Calculated properties

r2SCAN predicts that the monazite-type SrCrO4 (110) surface (ISPIN = 1) has an ionisation energy of 7.43 eV.
r2SCAN gives tetragonal OsIr3Al4 [P4/mmm, no. 123] a calculated Eg of 0.00 eV.
r2SCAN gives AuSiP [P63mc] a volume per atom of 20.3 Å³ per atom.
PBEsol gives tetragonal Zr3RuC [P4/mmm, no. 123] a net spin moment of 0.00 μB per atom.
Boltzmann equation in PET-OMat, on a structure that the potential relaxed and DFT didn't gives cubic Cu6ThO8 [Fm-3m, no. 225] (temperature: 300, grain: 50) an isotropic average of the lattice thermal conductivity κl at room temperature from MLP-based BTE calculations of 9.53 W/(m·K), a largest principal value of the lattice thermal conductivity tensor at room temperature (machine learning interatomic potential, phonon BTE) of 9.53 W/(m·K), a lattice thermal conductivity along the least conductive direction at room temperature (BTE, machine-learned potential) of 9.53 W/(m·K), a max/min LTC anisotropy at room temperature (MLIP-BTE) of 1.00, an average isotopically pure lattice thermal conductivity at room temperature (BTE, machine-learning potential) of 9.60 W/(m·K) and a MLIP-BTE average phonon linewidth normalized by frequency at room temperature of 2.25 %.
r²SCAN with the gap of HSE06, with independent particles gives RuTe2 [Pa-3] a 365 nm k value of the film of 2.45 and a film n at 365 nm of 4.52.
r²SCAN+U, with HSE06's ε∞ predicts that orthorhombic Ba2Gd2Cu2Ti2O11 [Pmc21, no. 26] has a static εr of 29.9.
r²SCAN+rVV10 predicts that rhombohedral Li2Pb2Te3 [R-3m, no. 166] has a net spin moment of 0.00 μB per atom.
r²SCAN+U predicts that Ni6O7 [P-1] has a maximum local moment m_max of 1.66 μB, a magnetic polarization J of 0.00 T and an energy change from FM to the most stable non-FM ordering of -53 meV per magnetic atom.
r2SCAN predicts that tetragonal Cu14CoGa5S20 [I-4, no. 82] has a modulus of rigidity of 28 GPa and an E of 77 GPa.
r2SCAN gives tetragonal NbMo3N [P4/nmm, no. 129] (spin-orbit: if heavy) a ρph(300 K) along the best-conducting direction (r2SCAN, SOC-corrected where applicable) of 9.67 uOhm cm, a r2SCAN electrical resistivity anisotropy ratio (max/min, including any SOC correction) of 6.66, a Ziman resistivity ρe-ph at T = 77 K of 1.61 uOhm cm, a d ln ρe-ph/dT at room temperature (r2SCAN, SOC-corrected where applicable) of 0.389 % per K, an electron Drude lifetime τD at room temperature from r2SCAN, with spin–orbit correction if any of 18.3 fs and an unscreened free-carrier plasma energy (r2SCAN meta-GGA, any SOC correction included) of 4.45 eV.
HSE06, on the structure from r²SCAN+U, of the electrons alone, at long wavelengths gives orthorhombic TiV2O6 [Amm2, no. 38] a birefringence magnitude of 0.102 and a n of 2.605.
r²SCANh gives orthorhombic Bi3NbO7 [C2221, no. 20] a calculated Eg of 3.00 eV.
HSE06 gives rhombohedral LiVO3 [R3c, no. 161] a calculated smallest valence-to-conduction band separation at the same k-point of 4.08 eV. In experiments on LiVO3 (C2/c), the band gap is 3.1 eV (powder, 295 K, diffuse reflectance).
r2SCAN gives orthorhombic SiO2 [Fddd, no. 70] a K0 of 108 GPa. When SiO2 (rutile type, P42/mnm) is measured, the bulk modulus is 306 GPa (single crystal, Brillouin scattering).
HSE06 predicts that AlSiP [P3m1] has a hole Fermi surface complexity factor (HSE06) of 2.0, a hole mass mh along the lowest-mass direction with the HSE06 hybrid functional of 0.41 m0, a maximum effective mass of holes over all directions with the HSE06 hybrid functional of 3.82 m0, a minimum vertical separation between the two highest valence bands near the VBM (HSE06) of 0.03 eV, an assured valence-band Fermi surface complexity factor Nv*K* from HSE06 of 2.0 and an assured DOS mass md* for holes from HSE06 of 0.91 m0.
r2SCAN gives rhombohedral NaYAg3Sc3Se8 [R-3m, no. 166] a net spin moment of 0.00 μB per atom.
r2SCAN predicts that wurtzite CuH has a volume per atom of 7.9 Å³ per atom. In experiments on CuH (P63mc), the volume is 8.36 Å³/atom (diffraction).
r²SCAN with independent particles and HSE06's gap, at 589 nm gives tetragonal LaMg2NbN4 [I-42m, no. 121] a birefringence at 589 nm (if below the direct band gap) of 0.062 and a sub-direct-gap refractive index n(589 nm) of 2.61.
r2SCAN gives tetragonal NiCu3Be4 [I4/mmm, no. 139] a formation energy per atom of -0.19 eV per atom.
r2SCAN predicts that face-centered cubic Ir has a formation energy per atom of 0.00 eV per atom.
r²SCAN+rVV10 predicts that the β-NaFeO2-type MgSiN2 (120) surface has a surface energy γ of 2.49 J/m².
HSEsol predicts that cubic MgAgP [F-43m, no. 216] has a calculated Eg of 0.73 eV.
HSE06 gives monoclinic Li2MgCrRe2B6P12 [Cm, no. 8] (temperature: 300) a κph at room temperature along the most thermally conductive direction, from the BTE at the HSE06 level of 15.86 W/(m·K), an orientation-averaged phonon thermal conductivity at room temperature excluding phonon-isotope scattering (BTE with the HSE06 hybrid functional) of 11.63 W/(m·K), a HSE06-BTE ratio of four-phonon to total scattering for heat-conducting modes at room temperature of 8.1 %, a HSE06 BTE mean free path Λ50 at 50% thermal conductivity accumulation at room temperature of 57.1 nm, a lattice contribution to the a-axis thermal conductivity at room temperature (HSE06 + BTE) of 15.86 W/(m·K) and a phononic thermal conductivity κph parallel to the crystallographic b axis at room temperature from the BTE at the HSE06 level of 15.35 W/(m·K).